DFT results

Compound & Space group & System & Theory & Remark & Highest phonon wavenumber at q = 0 (without LO–TO splitting) [cm-1] & observed \\
\hline
LiAsBr₄ & C2/m & - & PBE+D3(BJ) & without LO-TO splitting & 288 & - \\
Si$_2$TaTi & No. 65 & - & PET-OMat-S (machine-learned potential) & without LO-TO splitting & 377 & - \\
CsSe2O6 & Fd-3m & - & DFT-PBE & without LO-TO splitting & 509 & - \\
wurtzite SiGe & P63mc & +2.4% uniaxial strain along [11-20] & PET-OMAD-S (machine-learned potential) & without LO-TO splitting & 394 & Si0.5Ge0.5 (diamond-type random alloy, Fd-3m): highest zone-centre phonon = 490 cm⁻¹ (film, 300 K, Raman scattering) \\
CuPt-ordered In$_{0.5}$Ga$_{0.5}$P & - & (0001) biaxial strain, ε = -1% & GFN1-xTB (tight binding) & without LO-TO splitting & 349 & unstrained In0.5Ga0.5P (alloy, F-43m): highest zone-centre phonon = 372 cm⁻¹ (infrared transmission) \\
AgNi & No. 166 & under uniaxial strain of +0.5% in the [0001] direction & DFT-PBEsol & without LO-TO splitting & 245 & - \\
α-AlLiO$_2$ & - & biaxially strained by +1% in the (0001) plane, cell otherwise fixed & PET-OMat-S (machine-learned potential) & without LO-TO splitting & 687 & - \\
PbSe & - & atomically thin sheet & DFT-PBE & without LO-TO splitting & 168 & - \\
GeN$_8$PbSi$_4$ & No. 6 & - & DFT-PBE & without LO-TO splitting & 971 & - \\
AsCaO$_3$ & No. 225 & - & SevenNet-l3i5 (machine-learned potential) & without LO-TO splitting & 660 & - \\
strontium niobium hafnium oxide Sr₂NbHfO₆ & P4/mmm & - & MACE-MPA-0 (machine-learned potential) & without LO-TO splitting & 689 & - \\
Sr2TiSnO6 & P4/mmm & - & rigid-ion Morse (force field) & without LO-TO splitting & 790 & - \\
Al$_4$CuPt & No. 123 & - & SevenNet-l3i5 (machine-learned potential) & without LO-TO splitting & 343 & - \\
BGaNP & No. 187 & (0001) biaxial strain, ε = -0.5% & PBE+D3(BJ) & without LO-TO splitting & 984 & - \\
CNi$_6$Si$_2$ & No. 189 & - & PET-OMat-S (machine-learned potential) & without LO-TO splitting & 512 & - \\
N$_3$TaV$_2$ & No. 139 & - & PET-OMat-S (machine-learned potential) & without LO-TO splitting & 654 & - \\
ZrRuN2 & R-3m & +3% uniaxial strain along [11-20] & DFT-PBEsol & without LO-TO splitting & 607 & - \\
ordered Cd$_{0.5}$Hg$_{0.5}$Te & No. 156 & under an applied pressure of 1 GPa & DFT (LDA) & without LO-TO splitting & 157 & - \\
cubic LaAlO3 & Pm-3m & +1.5% uniaxial strain along [111] & DFT-PBEsol & without LO-TO splitting & 675 & - \\
ordered Cs$_{0.5}$Li$_{1.5}$S & No. 164 & - & WC & without LO-TO splitting & 681 & - \\
F$_7$K$_2$Mn$_2$Rb & No. 139 & biaxially strained by +1.5% in the (001) plane, cell otherwise fixed & DFT-PBE & not the ground state; without LO-TO splitting & 384 & - \\
N$_2$SiZr & No. 123 & - & PET-OMAD-S (machine-learned potential) & without LO-TO splitting & 564 & - \\
AsSb & No. 160 & sheared by +4.5% between the [11-20] and [0001] axes & DFT (LDA) & without LO-TO splitting & 177 & - \\
AsBrNa$_4$ & No. 139 & (001) biaxial strain, ε = -1% & SCAN & without LO-TO splitting & 219 & - \\